Y5Nb2O12 (C2/m), -2% biaxial strain in the (001) plane | r2SCAN meta-GGA | mean atomic volume: 13.1 A^3/atom
PtNi7 (P-6m2), +1.2% biaxial strain in the (0001) plane | MEAM (force field) | mean atomic volume: 11.7 A^3/atom
monoclinic ZrNb2Si3Ge3 (C2) | HSE06 hybrid DFT | formation energy per atom: -0.52 eV atom⁻¹
monoclinic HgZn4SeTe4 (Cm), at 3 GPa | MACE-MPA-0 (machine-learned potential) | mean atomic volume: 28.1 A^3/atom
monoclinic Mg2Cd3ZnO6 (P2/m), [010] axis strained uniaxially by -1.5% | vdW-DF-cx | theoretical lowest direct band-gap energy E_dir: 0.803 eV
orthorhombic Ag2GeTe3 (Cmc21) | HSE06 hybrid DFT | mean atomic volume: 31.5 A^3/atom
CsCoTiO4 (Cm) | PBE+U | net spin moment: 0.00 μB per atom
tetragonal ZrGaNi6 (P4/mmm) | HISS | density of states within about 0.2 eV of the Fermi energy: 0.258 states/eV per atom
monoclinic Pd4In3Sn3 (Pm) | DFT (PBEsol) | density of states within about 0.4 eV of the Fermi energy: 0.373 states/eV per atom | relative energy E_rel (reference: P2/c ordering): -3.456 meV atom⁻¹
tetragonal Ca2NiLi3Ga4 (P-4m2) | r2SCAN+rVV10 | mean atomic volume: 18.5 A^3/atom
CO2-III (Cmce), at 1 GPa | rVV10 | mean atomic volume: 13.0 A^3/atom [lab value: CO2 (Pa-3) at ambient pressure: volume = 14.82 Å³/atom (150 K, diffraction)]
monoclinic C6H8N2O2 (P21/c) | DD-PBE0 | theoretical band gap Eg: 4.44 eV